In the lab, unstrained AlAs (zincblende, F-43m) shows an electron mass of 0.35 m_e (X minimum). zinc-blende AlAs (space group F-43m) (-2% uniaxial strain along [111]) was studied in DFT (PBEsol), where its CBM effective mass equals 0.31 m_e. Within WC, zincblende AlP (space group F-43m, #216) is found to have a direction-averaged hole mass m_h (harmonic mean) of 0.345 m_e. Within WC, rock-salt ZrN (space group Fm-3m) (-2.25% biaxial strain in the (001) plane, other dimensions held) is found to have a frequency of the lowest Γ-point optical mode (negative values denote imaginary frequencies) of 498.1 cm⁻¹. chalcopyrite CuGaTe2 (space group I-42d) was studied in PET-OMAD-S (machine-learned potential), where its volume equals 26.9 A^3/atom. CaC2-I (space group I4/mmm) (at 15 GPa) was studied in r2SCAN+D3(BJ), where its calculated band gap equals 0.81 eV. Experiment gives unstrained ZnO (P63mc) a band gap of 3.37 eV (300 K). Within DFT (PBEsol), wurtzite ZnO (+2% equibiaxial strain in (0001), other strain components zero) is found to have a calculated band gap of 0.69 eV. Within DFT (PBE), MgHg2Te3 (space group I-4m2, #119) is found to have a formation energy from the elements of -0.41 eV per atom. Within DFT (PBEsol), CdHgSeTe (space group R3m) is found to have a Hill-averaged shear modulus G_H of 14.09 GPa, a polycrystalline Young's modulus (Hill) of 38.35 GPa, an elastic constant C11 of 70.09 GPa, an elastic constant C12 of 37.01 GPa, an elastic constant C13 of 31.80 GPa and an elastic constant C33 of 72.57 GPa. In the lab, MgSe (zinc blende, F-43m) shows a band gap of 4.05 eV (300 K). rocksalt MgSe (space group Fm-3m, #225) was studied in GW (G₀W₀@PBE), where its calculated direct band gap equals 3.913 eV. Within DFT (PBEsol), LiGaS2 (space group I-42d, #122) is found to have an elastic constant C13 of 41.80 GPa, an elastic constant C33 of 64.36 GPa, an elastic constant C44 of 33.69 GPa, a Poisson's ratio from the Hill-averaged bulk and shear moduli of 0.303, a polycrystalline longitudinal elastic wave velocity v_l of 5.058 km/s and a transverse elastic wave velocity in the polycrystal of 2.691 km/s. Measurements on unstrained SrF2 (Fm-3m) find a volume of 16.26 Å³/atom (diffraction). cubic SrF2 (space group Fm-3m, #225) (-3.6% equibiaxial strain in (001)) was studied in PBE+D3(BJ), where its volume equals 15.7 A^3/atom. Within r2SCAN meta-GGA, TaMoN (space group R3m) is found to have an elastic constant C13 of 236.7 GPa, an elastic constant C33 of 453.5 GPa, an elastic constant C44 of 45.50 GPa, a Drude plasma energy ħω_p averaged over directions of 4.340 eV, an ab-plane unscreened plasma frequency of 4.264 eV and an intraband plasma energy for polarisation parallel to the c axis of 4.490 eV.